Within PBE+D3(BJ), beta-quartz GeO2 in P6222 is found to have an enthalpy of formation of -1.51 eV per atom. When GeO2 (P3121) is measured, the formation enthalpy is -550 kJ/mol (298 K, thermochemical tables).
Ta3Ga in Cmmm was studied in DFT-PBE, where its enthalpy of formation equals -0.08 eV per atom.